- tantalum disilicide (space group #151), titanium replacing silicon (Ti_Si), 1 in every 18 substituted: r2SCAN meta-GGA lattice parameter a 4.784 Å, cell parameter along the c axis 6.630 Å, average distance from the dopant site to its 14 nearest neighbors 2.860 Å, change in cell volume per atom 1.344 %
- LiLuS2 (space group #166), phosphorus replacing sulfur (P_S), 1 in every 14 substituted: r2SCAN meta-GGA lattice parameter a 3.841 Å, cell parameter along the c axis 18.28 Å, average distance from the dopant site to its 6 nearest neighbors 2.733 Å, change in cell volume per atom 0.368 %
- CoCuInBi (space group #26): DFT (PBEsol) lattice parameter a 3.984 Å, lattice parameter b 5.483 Å, cell parameter along the c axis 6.441 Å, density 10.54 g/cm^3, average nearest-neighbor distance ⟨d_NN⟩ 2.591 Å, minimum interatomic distance 2.514 Å
- Nb4N5 (space group #87), hafnium replacing niobium (Hf_Nb), with 6.25% hafnium: r2SCAN meta-GGA lattice parameter a 6.906 Å, cell parameter along the c axis 4.278 Å, average distance from the dopant site to its 6 nearest neighbors 2.173 Å, change in cell volume per atom 0.737 %
- YScAl2N4 (space group P2/m), Ti substituting for Sc, 1 in 4: r2SCAN meta-GGA lattice parameter a 5.335 Å, lattice parameter b 3.110 Å, cell parameter along the c axis 5.373 Å, average distance from the dopant site to its 6 nearest neighbors 2.180 Å, change in cell volume per atom -1.261 %
- germanium telluride (space group #83), gallium replacing germanium (Ga_Ge) (5-fold site), 1 in every 16 substituted: r2SCAN meta-GGA lattice parameter a 11.37 Å, cell parameter along the c axis 3.987 Å, average distance from the dopant site to its 5 nearest neighbors 2.822 Å, change in cell volume per atom -1.048 %
- anti-CdI2-type dititanium oxide: r2SCAN meta-GGA lattice parameter a 2.956 Å, cell parameter along the c axis 4.824 Å [observed: a = 2.96 Å (anti-CdI2 type, 298 K)]
- chalcopyrite copper gallium diselenide (space group #122), rhenium replacing copper (Re_Cu), 1 in every 8 substituted: r2SCAN meta-GGA lattice parameter a 5.653 Å, cell parameter along the c axis 11.12 Å, average distance from the dopant site to its 4 nearest neighbors 2.376 Å, change in cell volume per atom 1.814 %
- N2S3Cl2, Br substituting for S (site 3 of 3) in a sheet, 1 in 15: r2SCAN meta-GGA lattice parameter a 5.497 Å, lattice parameter b 6.438 Å, thickness between the outermost atoms 3.447 Å, mean distance between the dopant and the closest atom 1.914 Å, relative variation of the area per atom 0.435 %
- TaWCr2 (space group #123): r2SCAN meta-GGA lattice parameter a 4.305 Å, cell parameter along the c axis 3.044 Å
- K2TaNbO6 (space group #8), titanium replacing niobium (Ti_Nb), 1 in every 4 substituted: r2SCAN meta-GGA lattice parameter a 5.666 Å, lattice parameter b 5.657 Å, cell parameter along the c axis 7.964 Å, average distance from the dopant site to its 6 nearest neighbors 2.008 Å, change in cell volume per atom -0.681 %
- Y8GeP3Te4 (space group R-3m), Br substituting for Te (site 1 of 2), 1 in 8: r2SCAN meta-GGA lattice parameter a 8.285 Å, cell parameter along the c axis 21.18 Å, average distance from the dopant site to its 6 nearest neighbors 3.157 Å, change in cell volume per atom -0.530 %
- Ba4AgIn (space group #123): r2SCAN meta-GGA lattice parameter a 4.206 Å, cell parameter along the c axis 15.74 Å
- cubic tin telluride, iron replacing tin (Fe_Sn), 1 in every 16 substituted: DFT (PBEsol) lattice parameter a 6.239 Å, average distance from the dopant site to its 6 nearest neighbors 2.874 Å, change in cell volume per atom -2.413 %
- Ru2PtCoAl4 (space group #123), iron replacing ruthenium (Fe_Ru) (site 1 of 2), 1 in every 8 substituted: r2SCAN meta-GGA lattice parameter a 4.213 Å, cell parameter along the c axis 5.887 Å, average distance from the dopant site to its 8 nearest neighbors 2.557 Å, change in cell volume per atom 0.056 %
- LaSc3Zn4 (space group #123), tantalum replacing scandium (Ta_Sc) (site 2 of 3), 1 in every 12 substituted: r2SCAN meta-GGA lattice parameter a 4.842 Å, cell parameter along the c axis 6.900 Å, average distance from the dopant site to its 14 nearest neighbors 3.186 Å, change in cell volume per atom -1.558 %
- HoPt2 (space group #227): DFT (PBEsol) lattice parameter a 7.588 Å [observed: a = 7.586 Å (diffraction)]
- BaAu4In6 (space group #187): r2SCAN meta-GGA lattice parameter a 8.161 Å, cell parameter along the c axis 4.481 Å
- ordered Mg0.625Zn0.375O (space group #166): r2SCAN meta-GGA lattice parameter a 2.990 Å, cell parameter along the c axis 58.62 Å
- WVS4 (space group #187), tantalum replacing vanadium (Ta_V), 1 in every 4 substituted: rev-vdW-DF2 lattice parameter a 3.187 Å, cell parameter along the c axis 12.15 Å, average distance from the dopant site to its 6 nearest neighbors 2.431 Å, change in cell volume per atom 1.838 %
- MnCo2Ge (space group Fm-3m), Nb substituting for Mn, 1 in 8: r2SCAN meta-GGA lattice parameter a 5.723 Å, average distance from the dopant site to its 8 nearest neighbors 2.489 Å, change in cell volume per atom 2.019 %
- Ta2NbSi2 (space group #127), manganese replacing niobium (Mn_Nb), 1 in every 6 substituted: r2SCAN meta-GGA lattice parameter a 6.675 Å, cell parameter along the c axis 3.505 Å, average distance from the dopant site to its 4 nearest neighbors 2.582 Å, change in cell volume per atom -0.773 %
- MnCoGa2 (space group #123), iridium replacing cobalt (Ir_Co), 1 in every 8 substituted: r2SCAN meta-GGA (remark: doubtful) lattice parameter a 2.817 Å, cell parameter along the c axis 6.542 Å, average distance from the dopant site to its 12 nearest neighbors 2.639 Å, change in cell volume per atom 1.464 %
- Au12Cu3Zn (space group #123), indium replacing gold (In_Au) (site 3 of 5), with 4.17% indium: r2SCAN meta-GGA lattice parameter a 4.043 Å, cell parameter along the c axis 16.01 Å, average distance from the dopant site to its 12 nearest neighbors 2.855 Å, change in cell volume per atom 0.594 %